Computed values

GGA-PBE predicts that cubic TaGe (F-43m) has a volume per atom of 25.1 Å^3/atom.
MACE-MPA-0 (machine-learned potential) predicts that tetragonal TaW3Si8 (I4/mmm) (+2% uniaxial strain along [001]) has a volume per atom of 13.8 Å^3/atom.
PET-OMat-S (machine-learned potential) predicts that tetragonal HfZrGe2O8 (P422) has a volume per atom of 10.5 Å^3/atom.
GGA-PBEsol gives Cs2AuF4 (I4/mmm) (+1.2% biaxial strain in the (001) plane) a volume per atom of 22.0 Å^3/atom.
vdW-DF-cx predicts that cubic ZrOs (Pm-3m) has a volume per atom of 17.3 Å^3/atom. Measurements on it find a volume of 17.37 Å³/atom (diffraction).
PET-OMat-S (machine-learned potential) predicts that tetragonal La2CoIn5Ga5 (I-4m2) (-0.5% biaxial strain in the (100) plane) has a volume per atom of 23.7 Å^3/atom.
MACE-MPA-0+D3(BJ) (machine-learned potential) gives monoclinic Ga3Al3As5Sb (Cm) (+1% biaxial strain in the (001) plane) a volume per atom of 24.0 Å^3/atom.
PET-OMAD-S+D3(BJ) (machine-learned potential) predicts that Sc3Ga2N5 (C2/m) (-1.5% biaxial strain in the (100) plane) has a volume per atom of 10.1 Å^3/atom.
PET-MAD-S 1.6 (machine-learned potential) predicts that hexagonal HgTe (P63/mmc) (remark: doubtful: it relaxed to a cell whose proportions differ from the given one's by over 8%) has a volume per atom of 35.6 Å^3/atom. In the lab, HgTe (F-43m) shows a volume of 34.01 Å³/atom (diffraction).
MACE-MPA-0+D3(BJ) (machine-learned potential) predicts that wurtzite-stannite Cu2CdGeS4 has a volume per atom of 19.5 Å^3/atom. In the lab, it shows a volume of 19.85 Å³/atom (diffraction).
PBE+D3(BJ) gives NbWS3Te (P3m1) (-1% biaxial strain in the (0001) plane) a volume per atom of 18.9 Å^3/atom.
r²SCAN gives A15 V3Pb (Pm-3n) a volume per atom of 15.5 Å^3/atom. Measurements on it find a volume of 15.04 Å³/atom (diffraction).
GGA-PBE predicts that tetragonal TaVSe5 (I4mm) (at 1 GPa) has a volume per atom of 36.9 Å^3/atom.
SCAN predicts that cubic Ge3N4 (I-43d) has a volume per atom of 11.2 Å^3/atom.
PET-OMAD-S (machine-learned potential) gives zinc-blende GaAs (F-43m) a volume per atom of 22.7 Å^3/atom. As measured, GaAs (F-43m) has a volume of 22.59 Å³/atom (diffraction).
GGA-PBEsol gives rhombohedral Sc2BiAlO6 (R3) (-2% uniaxial strain along [0001]) a volume per atom of 11.7 Å^3/atom.